Calculated properties

Q: What does hybrid DFT (HSE06) give for CaB3C2N in Amm2?
A: The calculated energy band gap is 1.19 eV.

Q: What does r2SCAN+rVV10 give for CuLa3Br3 in Pm-3m?
A: The calculated energy band gap is 0.00 eV.

Q: What does GW (G0W0@r2SCAN) give for PbF2 in Fm-3m (start: r²SCAN)?
A: The calculated energy band gap is 7.12 eV.
Experimentally, it has a band gap of 5.84 eV (298 K, reflectance).

Task: estimate the hybrid DFT (HSE06) result for SiO2 in Fd-3m.
Answer: calculated energy band gap 7.16 eV
Experiment gives SiO2 (hexagonal, P3121) a band gap of 8.9 eV (direct).

Task: estimate the DD-RSH-CAM with spin-orbit coupling result for GeBrF in P21/c.
Answer: calculated energy band gap 5.19 eV

Q: What does hybrid DFT (HSE06) give for GaTl2NaF6 in Fm-3m?
A: The calculated energy band gap is 5.59 eV.

Task: estimate the hybrid DFT (HSE06) result for PtPbO3 in Fd-3m.
Answer: calculated energy band gap 0.00 eV

Q: What does DFT (r2SCAN) give for mohite (SnCu2S3)?
A: The calculated energy band gap is 0.00 eV.

Q: What does hybrid DFT (HSE06) give for Zr2MgCaN4 in P2/m?
A: The calculated energy band gap is 1.64 eV.

Q: What does HSE06 with spin-orbit coupling give for Zn2HgS3 in Imm2?
A: The calculated energy band gap is 2.06 eV.

Task: estimate the DFT (r2SCAN) result for Lu2PdPt in Fm-3m.
Answer: calculated energy band gap 0.00 eV

Task: estimate the hybrid DFT (HSE06) result for Zn2GeSe4 in I-4.
Answer: calculated energy band gap 2.02 eV

Q: What does DFT (r2SCAN) give for Nd8Ti9O24S6 in C2/m (remark: 4f levels left out)?
A: The calculated energy band gap is 1.40 eV.

Q: What does DFT (r2SCAN) give for In3Au3Li4Na2 in I-4m2?
A: The calculated energy band gap is 0.00 eV.

Q: What does hybrid DFT (HSE06) give for ordered Rb0.5Li1.5O in C2/m?
A: The calculated energy band gap is 4.66 eV.

Task: estimate the hybrid DFT (HSE06) result for TaBiBa2O6 in R-3.
Answer: calculated energy band gap 3.62 eV
Experimentally, TaBiBa2O6 (R-3) has a band gap of 3.2 eV (film, 40 nm, optical absorption).